First-principles data

* Th3Y (Pm-3m), La-on-Th substitution (La_Th), 1/24 substitution: r2SCAN unit cell dimension a 5.068 Å, average distance from the impurity site to the 12 nearest atoms 3.618 Å, volume change per atom 0.393 %
* FeCo, slab model of the (110) surface, ~10 Å thick, outermost Fe replaced by Hf: PBEsol magnetic moment per atom 1.31 μB per atom
* In2Ga2MgCdO8 (Cm): LDA CBM effective mass 0.21 mₑ
* CdHgSe2 (P3m1), (11-20) surface, 4.4 Å film: HSE06 computed min. direct gap 2.534 eV
* SrS, slab model of the (001) surface, ~12 Å thick, outermost Sr replaced by Ba: PBEsol computed band gap Eg 2.18 eV
* La2Sb (I4/mmm): PBE average volume per atom 33.1 A^3/atom; vs observed: volume = 32.32 Å³/atom (diffraction)
* Ga3P2As (Imm2), (0 1 0) face, film 5.8 angstroms in thickness: PBEsol (remark: doubtful: the gap is so narrow that the bands may be crossed or inverted) computed band gap Eg 0.10 eV
* ZrHfCa2S6 (Pmc21): r2SCAN directionally averaged hole effective mass (harmonic mean) 0.661 mₑ
* Na6SbPS8 (P-4): PBE polycrystalline longitudinal elastic wave velocity vl 3.839 km s⁻¹, transverse wave speed cT in a polycrystalline solid 2.074 km s⁻¹, Debye temperature (elastic) 242.2 K
* Mo3TiN4 (P63/mmc), neutral Ti vacancy (V_Ti), 32 atoms per supercell: PBEsol density of states N(E) averaged over approximately EF ± 0.4 eV 0.435 states/eV per atom
* GeAsSe (Pnna), nanosheet, 3L: PBE+D3(BJ) average nearest-neighbor distance 2.413 Å, geometric thickness (center to center of the outermost atoms) 15.02 Å, average interlayer spacing 5.810 Å
* VWS3Te (Pmn21), nanosheet, 2L: optB88-vdW (remark: doubtful) work function Φ 6.00 eV